Simulation summary

Within HSE06+D3, C6H16CoN10O8 [P-1] (biaxial ε∥ = +3.6%, (001) plane) is found to have a volume per atom of 9.0 Å3/atom. Experimentally, unstrained C6H16CoN10O8 (P-1) has a volume of 8.76 Å³/atom (193 K, diffraction).
Ta4AlW5 [P4/mmm] (biaxial ε∥ = -1.2%, (100) plane) was studied in DFT-HSE06, where its volume per atom equals 16.3 Å3/atom.
Hf3Pt2NiSi3 [P3m1] was studied in DFT-r2SCAN, where its volume per atom equals 17.7 Å3/atom.
Within r²SCAN+D3(BJ), Sc4S4TeSe [C2/m] is found to have a volume per atom of 23.4 Å3/atom.
Within rVV10, C8H6I4 [P-1] (at 3 gigapascals) is found to have a volume per atom of 14.4 Å3/atom.
Within DFT-r2SCAN, Zr4SiCdC2 [P-6m2] is found to have a volume per atom of 17.3 Å3/atom.
Ni2CuAl4 [R3m] was studied in EAM (force field) (remark: doubtful: it relaxed to a cell whose proportions differ from the given one's by over 8%), where its volume per atom equals 14.4 Å3/atom.
Within DFT-r2SCAN, NiRh2Ti3 [P-3m1] is found to have a volume per atom of 14.4 Å3/atom.
Within DFT-PBEsol, D022 VPt3 is found to have a volume per atom of 14.4 Å3/atom. When VPt3 (I4/mmm) is measured, the volume is 14.58 Å³/atom (diffraction).
CsInSe2 [C2/c] was studied in SevenNet-l3i5+D3(BJ) (machine-learned potential), where its volume per atom equals 36.8 Å3/atom.
Within rMS-RPBEl, In2Al2SbAs3 [Cmmm] is found to have a volume per atom of 22.1 Å3/atom.
Within DFT-PBEsol, Sr3PtAl2InSb2 [Amm2] is found to have a volume per atom of 25.8 Å3/atom.
La2Cu2O5 [Pbam] (biaxial ε∥ = +1.2%, (001) plane) was studied in DFT-PBEsol, where its volume per atom equals 12.2 Å3/atom. In experiments on unstrained La2Cu2O5 (Pbam), the volume is 12.44 Å³/atom (10 K, diffraction).
Within PET-OMat-S (machine-learned potential), Ti3Pd4Si4 [Immm] is found to have a volume per atom of 15.2 Å3/atom.
Within rev-vdW-DF2, HfPtSe4 [P1] is found to have a volume per atom of 23.4 Å3/atom.
CBr3F3Ge [C2/m] (at 2 gigapascals) was studied in r²SCAN+rVV10, where its volume per atom equals 20.6 Å3/atom.